At the r2SCAN meta-GGA level, rhombohedral SrSbH in R3m shows a cell volume per atom of 26.7 A^3/atom.
According to SG4, tetragonal LaRhAl4Si2 in P4/mmm has a cell volume per atom of 17.8 A^3/atom.
According to DFT (PBEsol), tetragonal LaCuAl2Ga in I4mm (+1.5% (001) biaxial strain) has a cell volume per atom of 19.1 A^3/atom.
According to HSE06 hybrid DFT, monoclinic Ti4CN3 in P2/m has a cell volume per atom of 9.5 A^3/atom.
According to EAM (force field), orthorhombic NiAu5 in Cmmm has a cell volume per atom of 16.1 A^3/atom.
According to HSE06 hybrid DFT, tetragonal AgIn3 in P4/mmm has a cell volume per atom of 23.6 A^3/atom.
At the r2SCAN meta-GGA level, RbYSSe in R3m shows a cell volume per atom of 29.0 A^3/atom.
At the PET-OMat-S (machine-learned potential) level, Hf2ZrGa3Al6 in Fmmm (at 2 GPa) shows a cell volume per atom of 17.1 A^3/atom.
At the r2SCAN+SOC level, InGa3P2Sb2 in R3m shows a cell volume per atom of 25.8 A^3/atom.
At the DFT (PBEsol) level, cubic ZrFe2Ga in Fm-3m shows a cell volume per atom of 13.3 A^3/atom.
According to DFT (PBEsol), orthorhombic TaVNi6 in Cmmm (+3% strain applied along the [100] axis) has a cell volume per atom of 11.5 A^3/atom.
According to PET-OMat-S (machine-learned potential), tetragonal LaNbO4 (-1.5% strain applied along the [001] axis) has a cell volume per atom of 14.4 A^3/atom. Experiment gives unstrained LaNbO4 (C2/c) a volume of 13.85 Å³/atom (diffraction).
According to r2SCAN+D3(BJ), monoclinic TaPt2S5Te in Cm has a cell volume per atom of 20.6 A^3/atom.
At the vdW-DF-cx level, W2IrCo in I4/mmm shows a cell volume per atom of 13.9 A^3/atom.
At the vdW-DF3-opt1 level, trigonal CsHgBiF6 in P3 shows a cell volume per atom of 15.5 A^3/atom.
At the rVV10 level, triclinic SnC2N2S2 in P-1 shows a cell volume per atom of 19.6 A^3/atom. When it is measured, the volume is 19.85 Å³/atom (diffraction).
According to PET-OMat-S (machine-learned potential), tetragonal AgHg2GaTe4 in I-42m has a cell volume per atom of 34.3 A^3/atom.
At the r2SCAN meta-GGA level, orthorhombic Fe4Zn3GaAl4 in Imm2 shows a cell volume per atom of 12.5 A^3/atom.
At the r2SCAN+rVV10 level, orthorhombic Mg3SSe2 in Immm (-2% (001) biaxial strain) shows a cell volume per atom of 18.7 A^3/atom.
According to DFT (PBEsol), orthorhombic Ga2AlNSb2 in Imm2 has a cell volume per atom of 21.0 A^3/atom.
At the AM05 level, TiAuZnAl in F-43m shows a cell volume per atom of 15.5 A^3/atom.
According to r2SCAN meta-GGA, monoclinic ordered In0.5Ga1.5SSe2 in Cm has a cell volume per atom of 29.2 A^3/atom.
According to r2SCAN meta-GGA, Ba2N2Te in C2/m has a cell volume per atom of 28.0 A^3/atom.
At the DFT (PBEsol) level, tetragonal Zr2As in I4/mmm (-1% strain applied along the [001] axis) shows a cell volume per atom of 19.0 A^3/atom.